Calculations on mixed-valence perovskite CsAuBr3 (cell and ions relaxed in r2SCAN+rVV10) with r2SCAN0 yield a calculated E_gap of 1.32 eV. In the lab, it shows a band gap of 1.6 eV. With r2SCAN+D4, we obtain for cesium silver bismuth chloride double perovskite (No. 225) a bulk modulus B of 30 GPa. With optB86b-vdW, we obtain for CaTi2O4-type magnesium chromite (remark: in its own antiferromagnetic order) a magnetization M of 0.00 μB/atom. Calculations on CsCeCdSe3 (No. 63) with GGA-PBEsol yield a unit-cell edge length a of 4.357 Å, a cell length b of 15.765 Å and a unit-cell parameter c of 11.251 Å. Experiment gives CsCeCdSe3 (Cmcm) a = 4.388, b = 15.758, c = 11.424 Å (153 K, diffraction, on the paper's own axes). With AM05, we obtain for V2CAs (P63/mmc) a speed of sound for longitudinal waves of 7.60 km/s, a transverse sound velocity of 4.35 km/s and a Debye temperature TD of 633 K. When it is measured, the Debye temperature is 444 K (211 MAX phase, calorimetric). Calculations on naquite (iron monosilicide) with revPBE+D3 yield a second-order elastic constant C33 of 455 GPa, a second-order elastic constant C44 of 177 GPa and a second-order elastic constant C66 of 177 GPa. Measurements on it find a C44 of 125.2 GPa (single crystal, 300 K). With r2SCAN+D4, we obtain for Pb3BiV3O12 (No. 9) an atomic volume of 16.5 A^3/atom. With HSEsol, we obtain for Na2ZnGe2S6 (No. 9) a unit-cell edge length a of 7.283 Å, a cell length b of 12.293 Å, a unit-cell parameter c of 11.433 Å and a lattice angle β of 100.73 degrees. With B3LYP, we obtain for barium copper sulfur fluoride (No. 129) a formation enthalpy of -2.31 eV/atom. With revTPSS, we obtain for A15 trivanadium silicide a unit-cell edge length a of 4.662 Å. As measured, V3Si (Pm-3n) has a = 4.71 Å. Calculations on PrLuSe3 (No. 63) with AM05 yield a unit-cell edge length a of 3.998 Å, a cell length b of 12.954 Å and a unit-cell parameter c of 9.881 Å. As measured, PrLuSe3 (Cmcm) has a = 4.005, b = 12.996, c = 9.865 Å (193 K, diffraction, on the paper's own axes). Calculations on Rb2Cu2TiS4 (No. 132) (structure from r2SCAN relaxation) with LC-ωPBE yield a calculated E_gap of 7.21 eV. In experiments on Rb2Cu2TiS4 (P42/mcm), the optical gap is 2.19 eV (at an unstated temperature, from optical measurements). With revPBE+D3, we obtain for Ni2MnIn (Fm-3m) (remark: D3 may have made this false) a magnetization M of 1.05 μB/atom. As measured, it has a saturation moment per atom of 1.085 μB (low-temperature magnetization). With r2SCAN0, we obtain for delafossite LaCuO2 (R-3m) (remark: the highest polar mode's) a νTO(Γ) of 627 1/cm. Calculations on Li2MoO3(TeO3) (No. 14) with HSE06 hybrid DFT yield a calculated E_gap of 4.30 eV. With RPBE, we obtain for Pb3(B3O7)(NO3) (No. 62) (remark: it relaxed far from the starting structure) a unit-cell edge length a of 10.934 Å, a cell length b of 8.355 Å and a unit-cell parameter c of 11.710 Å. As measured, Pb3(B3O7)(NO3) (Pnma) has a = 10.348, b = 7.891, c = 11.212 Å (293 K, diffraction, on the paper's own axes). With BEEF-vdW, we obtain for cobalt(II) bromide (No. 164) a unit-cell edge length a of 3.810 Å and a unit-cell parameter c of 6.434 Å. Experiment gives it a = 3.728 Å (CdI2 type). Calculations on scheelite strontium tungstate (No. 88) (structure from r2SCAN relaxation) with r2SCAN's gap plus its shift to 300 K, by r2SCAN's harmonic phonons, and in part a learned potential's expansion of a structure that it relaxed and DFT didn't yield a calculated E_gap of 4.07 eV. With r2SCAN+D3, we obtain for Ba2BiFeS5 (No. 62) a unit-cell edge length a of 12.109 Å, a cell length b of 8.882 Å and a unit-cell parameter c of 8.856 Å. In experiments on Ba2BiFeS5 (Pnma), a = 12.096, b = 8.893, c = 8.824 Å (orthorhombic Pnma, powder, 300 K, synchrotron XRPD Rietveld, on the paper's own axes). With r2SCANh, we obtain for potassium triniobate (No. 63) a formation enthalpy of -2.86 eV/atom. With r2SCAN0, we obtain for antimony selenoiodide (No. 62) a calculated min. direct gap of 2.93 eV. With revPBE+D3, we obtain for nickel tungstate (No. 13) (remark: D3 may have made this false; in its own antiferromagnetic order) a magnetization M of 0.00 μB/atom. With HSEsol, we obtain for orthorhombic dicalcium germanide a unit-cell edge length a of 7.606 Å, a cell length b of 4.806 Å and a unit-cell parameter c of 8.970 Å. In experiments on it, a = 7.734, b = 4.834, c = 9.069 Å (diffraction, on the paper's own axes). With MS2, we obtain for rhombohedral antimony (No. 166) a second-order elastic constant C33 of 61.7 GPa, a second-order elastic constant C44 of 48.3 GPa and a second-order elastic constant C66 of 40.9 GPa. In experiments on it, the C33 is 44.9 GPa (α-As type), the C44 is 39.5 GPa (295 K, quoted from Pace et al.) and the C66 is 34.2 GPa (single crystal, 298 K). Calculations on zinc blende cadmium sulfide with OFR2 yield a second-order elastic constant C33 of 74.3 GPa, a second-order elastic constant C44 of 24.4 GPa and a second-order elastic constant C66 of 24.4 GPa. With rev-vdW-DF2, we obtain for orthorhombic zinc silicon nitride (No. 33) a formation enthalpy of -0.90 eV/atom. Calculations on BaTe4O9 (No. 15) with revPBE+D3 yield a unit-cell edge length a of 19.635 Å, a cell length b of 4.454 Å, a unit-cell parameter c of 23.159 Å and a lattice angle β of 112.13 degrees. With LAK, we obtain for DyCuGe (P63mc) a unit-cell edge length a of 4.281 Å and a unit-cell parameter c of 7.340 Å. Experimentally, it has a = 4.231, c = 7.179 Å (polycrystal, 300 K, powder XRD). With HSE06 hybrid DFT, we obtain for IrSb3 (Im-3) a unit-cell edge length a of 9.273 Å. Experimentally, it has a = 9.247 Å (skutterudite, polycrystal, Rietveld X-ray diffraction). With PBE+D3, we obtain for ZB gallium arsenide an optical permittivity ε_opt of 14.0. As measured, GaAs (F-43m) has an electronic permittivity of 11 (zincblende, 298 K). Calculations on lead sesquioxide (No. 14) with HSE06 hybrid DFT yield a calculated E_gap of 2.08 eV. Calculations on V2GeC (No. 194) with vdW-DF-cx yield a formation enthalpy of -0.58 eV/atom.